CsRbAg₆TeS₃ (Cm, No. 8); DFT-HSE06; mean atomic volume 34 Å³ per atom
Zr₂Co₂Al (P4/mbm, No. 127); PET-OMat-S (machine-learned potential); mean atomic volume 16 Å³ per atom
Ti₂CoIn (C2/m, No. 12); DFT-r2SCAN; mean atomic volume 17 Å³ per atom
PdTl₂F₆ (P-3m1, No. 164); r2SCAN+SOC; mean atomic volume 16 Å³ per atom
MgHg2Se3 (Cm); DFT (LDA); mean atomic volume 27 Å³ per atom
MgCdZn2Se4 (Cm); DFT-r2SCAN; mean atomic volume 25 Å³ per atom
HfO2 (Pbcn); SevenNet-l3i5 (machine-learned potential); mean atomic volume 12 Å³ per atom [expt.: HfO2 (P21/c): volume 11.53 Å³/atom (diffraction)]
InN (P4₂/mnm, No. 136); DFT-HSE06; mean atomic volume 16 Å³ per atom [expt.: InN (P63mc): volume 15.39 Å³/atom (diffraction)]
La3FeC3 (Cmcm); PET-OMat-S (machine-learned potential); mean atomic volume 19 Å³ per atom
NbW₂Mo₃ (Cmmm, No. 65); DFT-r2SCAN; mean atomic volume 16 Å³ per atom
PtAgHg₃Cu₃ (Pmmm, No. 47); SevenNet-0 (machine-learned potential); mean atomic volume 17 Å³ per atom
ZrTi₂Ir₂RhIn₃ (Amm2, No. 38); PET-MAD-S 1.6 (machine-learned potential); mean atomic volume 18 Å³ per atom
Ga5SbAs2Se3 (Pmm2); DFT-r2SCAN; mean atomic volume 25 Å³ per atom
CdZn₃S₂Se₂ (Cm, No. 8); DFT-HSE06; mean atomic volume 23 Å³ per atom
CdMg₄ZnTe₆ (Cm, No. 8); DFT-PBEsol; mean atomic volume 33 Å³ per atom
Rb3Ag3As2 (R-3m); PET-MAD-S 1.6+D3(BJ) (machine-learned potential); mean atomic volume 29 Å³ per atom